Na2ZrF6 in P-31m | HSE12 | theoretical band gap 10.00 eV
CuSrBaO2Se in I4/mmm, biaxial ε_∥ = +0.5%, (001) plane | HSE06 | theoretical band gap 0.00 eV
ScCo4Zn intermetallic in F-43m | HSE06 | theoretical band gap 0.00 eV
niobium arsenide NbAs in I41md, biaxial ε_∥ = -1%, (110) plane | HISS | theoretical band gap 0.00 eV; vs expt.: unstrained NbAs (I41md): band gap = 0 eV (a metal, no gap)